{"formula": "InAl₃Hg₂Te₈", "sg": "C2", "xc": "PBE+D3(BJ)", "harmonic average of the effective mass of holes over crystal directions [m_0]": 0.215}
{"formula": "Zr₂CN(101̄0) slab", "sg": "R3̄m", "case": "5.7 Å slab", "xc": "LDA", "D(E) averaged from about 0.2 eV below to about 0.2 eV above E_F [states/eV per atom]": 0.604}
{"formula": "CdPbTe₂(112̄0) slab", "sg": "R3̄m", "case": "4.4 Å slab", "xc": "PBE", "electron affinity [eV]": 3.80}
{"formula": "HfTiCN(112̄0) slab", "sg": "R3m", "case": "6.3 Å slab", "xc": "PBEsol", "work function [eV]": 3.14}
{"formula": "ZnHg₄Se₅(112̄0) slab", "sg": "R3m", "case": "6.4 Å slab", "xc": "PBEsol", "IP [eV]": 5.35}
{"formula": "ZnYAsO(100) slab", "sg": "P4/nmm", "case": "7.9 Å slab", "xc": "PBEsol", "IP [eV]": 3.70}
{"formula": "Sn3S2Se4", "sg": "P-3m1", "case": "Cl substituting for Se (site 1 of 2), 1 in 16", "xc": "rev-vdW-DF2", "remark": "doubtful", "calculated largest energy gap near the Fermi level [eV]": 0.252}
{"formula": "rutile germania", "sg": "P4₂/mnm", "case": "point defect As(O), site fraction 1/16", "xc": "PBE", "a [Å]": 5.247, "c-axis lattice parameter [Å]": 2.817, "average distance from the dopant site to its 3 nearest neighbors [Å]": 2.491, "relative change in volume per atom [%]": 32.35}
{"formula": "3R-CaSi2", "sg": "R-3m", "case": "under -1.2% of biaxial strain in the (0001) plane", "xc": "PBEsol", "a [Å]": 3.764, "c-axis lattice parameter [Å]": 15.75, "observed": "unstrained CaSi2 (3-layer polytype, R-3m): a = 3.825, c = 15.882 Å (powder X-ray diffraction)"}
{"formula": "YAlN2", "sg": "P3m1", "case": "(11-20) surface, 5.2 Å film", "xc": "PBE0@PBE", "electron affinity [eV]": 1.79}
{"formula": "GaScO₃(001) slab", "sg": "Pnma", "case": "5.0 Å slab", "xc": "LDA", "IP [eV]": 6.90}
{"formula": "Sn2SSe3", "sg": "Pm", "case": "sheet, 2 layers", "xc": "PBE+D3(BJ)", "remark": "doubtful", "electron affinity [eV]": 5.20}
{"formula": "InScN₂(110) slab", "sg": "P4/mmm", "case": "9.1 Å slab", "xc": "WC", "surface energy σ [J/m²]": 1.09}
{"formula": "ilmenite-type MgSnO3", "sg": "R-3", "case": "In substituting for Sn, 1 in 8", "xc": "PBE", "remark": "doubtful: it includes the strain energy of another functional's geometry", "energy of substitution [eV]": 1.97}
{"formula": "Al2O3", "sg": "R-3", "case": "(11-20) surface, 7.3 Å film", "xc": "HSE06@PBE", "IP [eV]": 8.61}
{"formula": "W2MoO9", "sg": "P-3m1", "xc": "PBE", "formation energy per atom [eV/atom]": -2.03}
{"formula": "Fe3CuCo4Mn4Ni4", "sg": "I4mm", "xc": "PET-OMat-S (machine-learned potential)", "G_VRH [GPa]": 58.84, "aggregate Young's modulus Y (VRH) [GPa]": 157.1, "largest normal-mode wavenumber at the simulation cell's Brillouin-zone center [cm-1]": 286.7, "ΔH_mix relative to FeCoMnNi (P4mm) and CuCoMnNi (P4mm) [meV/atom]": -9.987, "Poisson's ratio from the Hill-averaged bulk and shear moduli": 0.335}
{"formula": "Zn3SeTe2", "sg": "P3m1", "case": "(11-20) surface, 6.3 Å film", "xc": "PBEsol", "electron affinity [eV]": 3.76}
{"formula": "low quartz (silicon dioxide)", "case": "(0001) face, 9.1 Å slab", "xc": "HSE06@PBE", "IP [eV]": 9.73, "observed": "SiO2 (amorphous): ionisation energy 9.4 eV"}
{"formula": "PdIrGe", "sg": "P31m", "case": "point defect Al(Ge) (next to 3 Ir and 6 Pd), site fraction 1/9", "xc": "PBE", "energy of substitution [eV]": -0.57}
{"formula": "GaIn₂As₃", "sg": "I4̄m2", "case": "point defect As(Ga) (q = 0), 30-atom simulation cell", "xc": "PBEsol", "average outward relaxation of the first-neighbor shell around the defect [Å]": 0.119, "maximum host-atom displacement Δr_max [Å]": 0.124}
{"formula": "CaAs₂O₆", "sg": "P3̄1m", "case": "point defect Sn(As), site fraction 1/6", "xc": "LDA", "total spin moment m_s of the cell [μ_B]": 1, "highest spin moment of any atom [μ_B]": 0.068}
{"formula": "KBBF (Be₂KBO₃F₂)", "sg": "R32", "case": "point defect Si(B), site fraction 1/4", "xc": "mBJ", "total spin moment m_s of the cell [μ_B]": 1, "highest spin moment of any atom [μ_B]": 0.315}
{"formula": "Hg₃Ca₃AsP₂", "sg": "P6̄2m", "xc": "r²SCAN", "D(E) averaged from about 0.4 eV below to about 0.4 eV above E_F [states/eV per atom]": 0.353}